First-principles data

C7H9NO2S in P1, #1
functional: rev-vdW-DF2
remark: doubtful
hole mass (harmonic mean over directions): 4.176 m_e

ScZn2SbO6 in R3, #146
functional: TASK
remark: doubtful
hole mass (harmonic mean over directions): 3.611 m_e

intermetallic CoPd4In3 in P2/m, #10
functional: r2SCAN
volume: 16.5 Å³ per atom

MgTa2O6 in Cmmm
functional: PBEsol
volume: 11.5 Å³ per atom
observed: MgTa2O6 (P42/mnm): volume 11.38 Å³/atom (diffraction)

Na2AgTlF6 in R3, -3% biaxial strain in the (11-20) plane
functional: HSE06+BSE
binding energy of the lowest direct exciton: 1.111 eV

intermetallic LiNbFeSn in F-43m, #216
functional: PBEsol
formation energy: -0.27 eV per atom

epsilon-tantalum(III) nitride in P-62m, #189
functional: PET-OMAD-S (machine-learned potential)
volume: 11.2 Å³ per atom
observed: volume 11.34 Å³/atom (diffraction)

intermetallic Hf3NbFe4 in P4/mmm, #123
functional: PBEsol
elastic constant C44: 60.87 GPa
Poisson's ratio (Hill average): 0.330
longitudinal speed of sound in a polycrystal: 4.923 km/s
transverse speed of sound in a polycrystal: 2.482 km/s
elastic Debye temperature: 338.9 K

Zn4NiMnGa2 in P4/mmm
functional: HISS
remark: not the ground state
density of states within about 0.2 eV of the Fermi level: 0.248 states/eV per atom
spin polarisation near the Fermi level: -19.06 %
largest spin moment on one atom: 4.423 μB

Si5Ge6C in P3m1, #156, under uniaxial strain of +0.75% in the [0001] direction
functional: r2SCAN
volume: 20.0 Å³ per atom

Zn3SiO2F6 in P-3m1
functional: SevenNet-l3i5+D3(BJ) (machine-learned potential)
remark: without LO-TO splitting
highest zone-center phonon: 710 cm⁻¹

C4F12O5Sb2 in C2/c, #15, pressure: 4 GPa
functional: r²SCAN+D4
volume: 11.5 Å³ per atom
observed: C4F12O5Sb2 (C2/c) at ambient pressure: volume 14.76 Å³/atom (diffraction)

Sr2Ti2Sb2OF2 in I4/mmm, +0.75% biaxial strain in the (001) plane
functional: PET-OMat-S (machine-learned potential)
lowest optical phonon at the zone centre (negative if imaginary): 66.00 cm⁻¹

cadmium nickel bromide CdNi2Br6 in P-31m, #162
functional: rVV10
remark: doubtful
electron effective mass: 1.43 electron masses

Ge2H6O2S in Cmcm, -1.5% uniaxial strain along [010]
functional: rVV10
remark: doubtful
hole mass (harmonic mean over directions): 1.182 m_e

Pb2AgCuS2F2 in P-4m2, #115
functional: PBEsol
formation energy: -1.03 eV per atom

SnPtS3Te in P3m1, #156, under uniaxial strain of +0.8% in the [11-20] direction
functional: rev-vdW-DF2
density of states within about 0.2 eV of the Fermi level: 0.392 states/eV per atom
energy relative to the unstrained cell: 0.176 meV/atom
uniaxial stress, positive in tension: 0.531 GPa

platinum ruthenium nickel silicide Pt2RuNiSi4 in Pm, #6
functional: r2SCAN
mean distance from the Ru site to its 10 nearest neighbours: 2.593 Å

W in I4/mmm
functional: PBEsol
volume: 16.0 Å³ per atom
observed: W (Im-3m): volume 15.85 Å³/atom (298 K, diffraction)

niobium tantalum germanide NbTaGe in P4/nmm, #129
functional: OFR2
volume: 17.0 Å³ per atom

MgCdZn4O6 in P3
functional: HSE06
calculated band gap: 2.55 eV

intermetallic RhPdIn2 in Pm-3m, #221
functional: rVV10
remark: doubtful
energy relative to the Fm-3m order: -9.754 meV/atom

Ga7AlTe2Se6 in P3m1
functional: PET-MAD-S 1.6+D3(BJ) (machine-learned potential)
elastic constant C44: 9.28 GPa
Poisson's ratio (Hill average): 0.243

Hf2Ti3CN4 in I4mm, #107
functional: optB86b-vdW
volume: 10.5 Å³ per atom

Co4STe3 in P4mm, #99
functional: rev-vdW-DF2
volume: 19.3 Å³ per atom

UAsTe in P4/nmm, +4.5% biaxial strain in the (001) plane
functional: r2SCAN
remark: doubtful; without LO-TO splitting
highest zone-center phonon: 168 cm⁻¹

Ti8SiC3 in R-3m, #166, ε_biax = +2.4% in the (10-10) plane, all other strains zero
functional: r2SCAN
mean distance to the nearest neighbour: 2.144 Å
shortest distance from C to its first shell of neighbours: 2.103 Å
longest distance from C to its first shell of neighbours: 2.178 Å

zirconium iron germanide Zr4Fe7Ge6 in Im-3m, #229
functional: TM
remark: doubtful
calculated band gap: 0.00 eV

tritin tetranitride in Pnma, #62
functional: r2SCAN
formation energy: 0.26 eV per atom

vanadium iodide VI5 in P-1, #2, pressure: 6 GPa
functional: PBEsol+DMFT
largest lasting moment of a d shell in the paramagnet: 1.188 μB
largest instantaneous moment of a d shell: 2.239 μB
mass enhancement of the quasiparticles: 1.973

Zr2TaS6 in C2/m
functional: r2SCAN
remark: doubtful: it includes the strain energy of another functional's geometry
formation energy: -1.58 eV per atom

Ga2TeSe in P63mc, #186, (0001)-plane biaxial strain: +0.8%
functional: HSE06@PBE
calculated smallest direct gap: 0.886 eV
observed: GaTe0.5Se0.5 (alloy, monoclinic, C2/m): band gap 1.8 eV (nanostructure, photoluminescence)